How well do first-principles methods describe C8H11Br3Ti (P-1)?

Volume: calculated: r2SCAN+rVV10 12.35 Å³/atom | lab: 12.73 Å³/atom (150 K, diffraction)